Compound  Space group  Case  Theory  Remark  Result  measured
orthorhombic Be₂PN₃  No. 36  at 5 GPa  r2SCAN meta-GGA  -  minimum optical phonon frequency ω_min at the Γ point (imaginary modes negative) 332.8 1/cm; relative permittivity εr (electronic contribution, averaged over directions) 4.336; long-wavelength index of refraction (isotropic average) 2.082  -
Ge4SSeTe2  R3m  at 1.5 GPa  r2SCAN meta-GGA  -  calculated E_gap 0.41 eV  -
LaMn2O6  P-31m  -  r2SCAN meta-GGA  -  bulk elastic modulus 156 GPa  -
antiferrodistortive SrTiO₃  -  -  DFT-LDA  -  volume 11.5 Å³/atom  volume = 11.84 Å³/atom (diffraction)
cubic Li-Nb-Os-Sn compound LiNbOsSn  No. 216  -  DFT (PBEsol)  -  ω_max(Γ) of the simulation cell 417.2 1/cm  -
monoclinic MgOF  No. 12  -  vdW-DF-cx  -  minimum optical phonon frequency ω_min at the Γ point (imaginary modes negative) 187.8 1/cm  -
monoclinic Ta-W-Ru-Pt compound TaWRu₄Pt₂  No. 12  -  DFT (PBEsol)  -  elastic Debye temperature θD 451.6 K  -
rhombohedral BaSrPI  No. 160  -  DFT (PBEsol)  -  relative permittivity εr (electronic contribution, averaged over directions) 6.077; long-wavelength index of refraction (isotropic average) 2.465  -
orthorhombic mercury tin selenide HgSnSe  No. 67  at 3 GPa  HSE06 hybrid DFT  -  volume 25.4 Å³/atom  -
monoclinic indium gallium phosphide InGa₂P₃  No. 9  -  DFT (PBEsol)  -  calculated E_gap 1.28 eV  -
cubic strontium calcium gold antimonide SrCaAuSb  No. 216  -  r2SCAN meta-GGA  -  average electron effective mass 0.17 m0  -
SrMgLa2  Fm-3m  -  MACE-MPA-0 (machine-learned potential)  -  modulus of rigidity (Hill average) 5.11 GPa; Hill Young's modulus EH 14.15 GPa; elastic tensor component C11 20.89 GPa; elastic tensor component C12 20.45 GPa; elastic tensor component C44 15.98 GPa; ν_VRH 0.386  -
tetragonal EuAgSeF  No. 129  +2% uniaxial strain along [110]  SOGGA  -  density of states within about 0.2 eV of the Fermi energy 2.544 states/eV per atom; electron spin polarization in an energy window around EF 98.63 %; largest local spin magnetic moment μ_spin 6.588 μ_B; strain energy per atom 1.744 meV per atom; uniaxial stress σ (positive in tension) 1.546 GPa  -
CrB-type VB  Cmcm  -  LAK  -  density of states within about 0.2 eV of the Fermi energy 0.292 states/eV per atom; Fermi velocity averaged over the Fermi surface 4.101 10⁵ m/s  -
tetragonal ThSiSe  No. 139  -  HISS  -  volume 23.3 Å³/atom  -
hexagonal titanium sulfide Ti₂S  No. 194  -  HSE06 hybrid DFT  -  volume 15.7 Å³/atom  Ti2S (Pnnm): volume = 14.72 Å³/atom (diffraction)
In2AlAs2P  Cm  -  HLE17  -  harmonic mean of the directional hole effective masses 0.172 m0  -
trigonal magnesium mercury zinc telluride Mg₂HgZnTe₄  No. 156  -  DFT (PBEsol)  without LO-TO splitting  highest optical phonon frequency at Γ 276 1/cm  -
triclinic Mg₂Zn₃CdSe₄Te₂  No. 1  -  r2SCAN meta-GGA  -  minimum optical phonon frequency ω_min at the Γ point (imaginary modes negative) 45.49 1/cm; relative permittivity εr (electronic contribution, averaged over directions) 5.989; long-wavelength index of refraction (isotropic average) 2.447  -
SrCaIr4Ge4  Cmmm  +0.5% biaxial strain in the (001) plane  r2SCAN meta-GGA  -  density of states within about 0.2 eV of the Fermi energy 0.251 states/eV per atom; strain energy per atom 0.718 meV per atom; mean in-plane stress σ∥ (positive = tensile) 1.235 GPa  -
monoclinic TaSn₃S₅Se₃  No. 6  -  r2SCAN meta-GGA  doubtful: it includes the strain energy of another functional's geometry  formation energy per atom -0.59 eV per atom  -
SC16 GaAs  -  +1.5% biaxial strain in the (111) plane  CHGNet 0.3.0+D3(BJ) (machine-learned potential)  -  minimum optical phonon frequency ω_min at the Γ point (imaginary modes negative) 42.73 1/cm  -
Cd4SnSiO8  P2/m  -  SevenNet-0 (machine-learned potential)  -  elastic Debye temperature θD 369.0 K  -
BaNdN  P4/nmm  -  HSE12  -  magnetic moment 1.02 μB/atom  -